First-principles data

Within r2SCAN0, monoclinic Sc8RuSi7O28 (space group Cm) is found to have a magnetization M of 0.0 μ_B/atom. Within HSE06, monoclinic La2ZnNiO6 (space group P2_1/c) is found to have an enthalpy of formation of -2.4 eV atom⁻¹. The (001) facet of tetragonal Gd2Hg (space group I4/mmm) was studied in r²SCAN, where its WF equals 3.3 eV. He at an interstitial site in tetragonal Nb4CrSi3 (space group I4/mcm) was studied in r²SCAN, where its He binding energy (one added atom) equals -3.89 eV, its relaxation volume of one He interstitial equals 8.4 Å³ and its difference in total cell magnetic moment (with minus without one interstitial He atom) equals 0.22 μB. Cu2ZnSiS4 (space group Pc) was studied in the study of doping limits (r2SCAN, against HSE06's band edges), where its n-type Fermi-level limit below EC equals 1.67 eV, its EF − EV at the p-type doping limit equals 0.32 eV and its max(n-type doping limit below CBM, p-type doping limit above VBM) equals 1.67 eV. Within r²SCAN, the (610) facet of orthorhombic Zr6RuO (space group Pmc2_1) is found to have a surface energy γ of 1.6 J/m². Within r²SCAN, the (1-10) facet of triclinic BaLa17Sc6O36 (space group P1) is found to have a surface energy γ of 1.0 J/m². Within r²SCAN, a neutral vacancy on the N sublattice in orthorhombic Zn2VN3 (space group Cmc2_1) is found to have a net moment change per monovacancy (ΔM_vac) of 1 μB. The (211) facet of tetragonal LaGa6 (space group P4/nbm) was studied in r²SCAN, where its surface energy γ equals 0.9 J/m². monoclinic Bi4O4Se3 (space group Cm) was studied in r2SCAN+rVV10, where its magnetization M equals 0.0 μ_B/atom. alpha-Ge3N4 was studied in DD-RSH-CAM, where its bandgap calculated with the DD-RSH-CAM functional equals 4.55 eV. monoclinic LiTi4VO8 (space group C2/m) was studied in r2SCAN+U, where its mean atomic volume equals 11 Å³/atom. triclinic Ba3CdCr4(PO4)8 (space group P1) was studied in r2SCAN+U, where its K0 equals 57 GPa. The (110) facet of orthorhombic BaMg2Au3 (space group Cmcm) was studied in r²SCAN, where its WF equals 3.1 eV. Within r2SCAN+rVV10, tetragonal BaAgTeF (space group P4/nmm) is found to have a mean atomic volume of 25 Å³/atom. tetragonal Nb4O5 (space group P4_2/nmc) was studied in r²SCAN, where its largest local moment equals 0.17 μB, its spontaneous magnetization equals 0.00 T and its energy gain of the FM state over the most stable alternative spin configuration equals -13 meV per magnetic atom. Within r2SCAN+rVV10, monoclinic Cu2HgSiTe3Se (space group Cm) is found to have an elongation of the crystal's equilibrium form of 1.04, an ECS flatness of 1.13 and a dominant facet family's share of the equilibrium crystal shape (ECS) area of 29 %. Within HSE06, Ge3TeS2 (space group P3m1) is found to have a calculated Eg^dir of 0.83 eV and a calculated band-gap energy (incl. SOC) of 0.68 eV. In the lab, RuSb2 (Pnnm) shows a band gap of 0.29 eV (orthorhombic marcasite-type, single crystal, electrical resistivity). Within r2SCANh, marcasite-type RuSb2 is found to have a calculated VBM–CBM gap of 0.6 eV. rhombohedral Mg3TeO6 (space group R-3) (gap: HSE06, wavelength: 589, thickness: 500) was studied in r2SCAN with independent particles and HSE06's gap, at 589 nm, where its n at 589 nm (for ħω < direct Eg) equals 1.76 and its birefringence at 589 nm (if below the direct band gap) equals 0.004. Within r²SCAN, SrZn(CO3)2 (space group R-3) is found to have a magnetization M of 0.0 μ_B/atom. Within r²SCAN, the (010) surface of ScInS3 (space group C2/m) is found to have a surface energy γ of 0.5 J/m². Within r²SCAN, rhombohedral LaAg3S3 (space group R-3) is found to have a magnetization M of 0.0 μ_B/atom. Measurements on Be2(BO3)(OH)(H2O) (berborite) find a density of 2.05 g/cm³. Within r2SCAN+rVV10, Be2(BO3)(OH)·H2O (space group P1) is found to have a crystallographic density Dx of 2.09 g/cc, a signed distance to the hull of all other phases (positive above) of -1 meV atom⁻¹ and a cohesion energy of 5.35 eV atom⁻¹. orthorhombic Y3ZnGa2 (space group Cmcm) was studied in r²SCAN, where its shear modulus of elasticity equals 30 GPa and its modulus of elasticity equals 78 GPa. ScNi2Al (space group Fm-3m) was studied in r²SCAN, where its crystallographic density Dx equals 5.80 g/cc, its cohesion energy equals 4.85 eV atom⁻¹ and its DOS(EF) equals 0.541 per eV per atom. Within r²SCAN, a neutral Mn vacancy in hexagonal MnPtGa (space group P63/mmc) (Mn-rich) is found to have a formation energy of 1.3 eV. Measurements on BaS2 (C2/c) find a density of 3.84 g/cm³ (YbS2 type, single crystal, X-ray density, X-ray diffraction). Within r2SCAN+rVV10, BaS2 (space group C2/c) is found to have a crystallographic density Dx of 3.82 g/cc, a signed distance to the hull of all other phases (positive above) of 6 meV atom⁻¹ and a cohesion energy of 4.48 eV atom⁻¹. As measured, AgGaSe2 (I-42d) has a density of 5.84 g/cm³ (chalcopyrite, X-ray) and a cohesive energy of 3.651 eV per atom (mass spectrometry). chalcopyrite AgGaSe2 (space group I-42d) was studied in r2SCAN+rVV10, where its crystallographic density Dx equals 5.69 g/cc, its signed distance to the hull of all other phases (positive above) equals -28 meV atom⁻¹ and its cohesion energy equals 3.42 eV atom⁻¹. cubic Sr24Hf3SiO32 (space group Pm-3m) was studied in r²SCAN, where its enthalpy of formation equals -3.1 eV atom⁻¹. tetragonal Ba4Hf3S10 (space group I4/mmm) was studied in G0W0@r2SCAN, where its calculated difference between the direct and fundamental G0W0 band gaps without excitonic effects equals 0.37 eV. The (10-10) surface of Sc3PdAl3Si2 (space group P-62m) was studied in r2SCAN+rVV10, where its surface energy γ equals 1.6 J/m².